Simulation summary

GW (G0W0 from HSE06) predicts that B2SbAs (#8) (ordered Cm structure with 56% unlike-atom pairs) has a theoretical energy gap of 1.4 eV.

hybrid DFT (HSE06) gives antifluorite Mg2C (+1% axial strain in the [111] direction) a theoretical energy gap of 1.4 eV.

hybrid DFT (HSE06) predicts that Pb4GaTaO8 (Cmmm) has a theoretical energy gap of 2.7 eV.

GW (G0W0 from HSE06) predicts that rhombohedral BiAlO3 (R3c) (-1% biaxial strain in the (10-10) plane) (remark: doubtful: the step to a band edge, which was taken from another method's bands, may not hold here) has a theoretical energy gap of 4.2 eV.

hybrid DFT (HSE06) gives Ag2Al2S3Te (C2) (+1.6% uniaxial strain along [001], other dimensions held) a theoretical energy gap of 2.6 eV.

rev-vdW-DF2 gives NbMoSe4 (P-3m1) a theoretical energy gap of 0.0 eV.

hybrid DFT (HSE06) predicts that La2Ni17 (R-3m) (on the lattice of La2Fe17) has a theoretical energy gap of 0.0 eV.

r2SCAN+D4 predicts that PICl6 (#113) (8 GPa) has a theoretical energy gap of 2.8 eV.

Experiment gives unstrained InNi2U (MnCu2Al type, Fm-3m) a band gap of 0 eV (a metal, no gap). HISS predicts that InNi2U (#225) (under biaxial strain of +1.2% in the (001) plane) has a theoretical energy gap of 0.0 eV.

AM05 gives Sr4SbAsBr2 (#119) a theoretical energy gap of 1.0 eV.

Measurements on Li2O (Fm-3m) find a band gap of 8.0 eV (single crystal). DFT-PBEsol predicts that Li2O (#136) has a theoretical energy gap of 3.5 eV.

rVV10 gives C8H6Se2 (#14) (3 GPa) a theoretical energy gap of 2.0 eV.

HISS+SOC gives Ta3MoN2 (P3m1) a theoretical energy gap of 0.0 eV.

Measurements on unstrained V2Sr3O8 (rhombohedral, R-3m) find an optical gap of 3.85 eV (fundamental absorption boundary, optical absorption). hybrid DFT (HSE06) gives palmierite-type V2Sr3O8 (-0.75% axial strain in the [1-100] direction) a theoretical energy gap of 5.2 eV.

Measurements on In3PAs2 (alloy, F-43m) find a band gap of 0.7 eV (0 K, transmission edge and photoluminescence). DFT (LDA) gives In3PAs2 (Immm) a theoretical energy gap of 0.0 eV.

B3LYP gives SnGe2SeTe2 (I4/mmm) (remark: doubtful) a theoretical energy gap of 0.8 eV.